Calculations on K$_2$AuInBr$_6$ (space group #225) with PBE yield a lowest optical phonon at the zone centre (negative if imaginary) of -33.16 cm⁻¹.
Calculations on NiAs-type chromium(II) telluride with LDA yield a magnetic moment of 1.73 μB/atom. Measurements on CrTe (P63/mmc) find a saturation moment per atom of 1.065 μB (10 K, magnetisation against field).
Calculations on Cd$_2$SeTe (space group #156) with PET-OMat-S (machine-learned potential) yield a lowest optical phonon at the zone centre (negative if imaginary) of 31.95 cm⁻¹.
With PBEsol, we obtain for Sr2RuO2S2 (space group Imm2) (+2% biaxial strain in the (001) plane) an energy relative to the unstrained cell of 8.896 meV/atom and a mean in-plane stress, positive in tension of 3.876 GPa.
With LAK, we obtain for BeNi (space group #221) (-1.6% biaxial strain in the (001) plane) a volume of 8.8 Å³/atom.
Calculations on a sheet of ReSeTe with PBEsol yield a density of states within about 0.2 eV of the Fermi level of 1.168 states/eV per atom.
Calculations on orthorhombic WSnO$_4$ (+2.4% biaxial strain in the (010) plane) with PBE yield an electron effective mass of 2.11 m_e.
Calculations on InAgAu$_2$Sn$_2$ (space group #71) with r2SCAN yield a calculated band gap of 0.00 eV.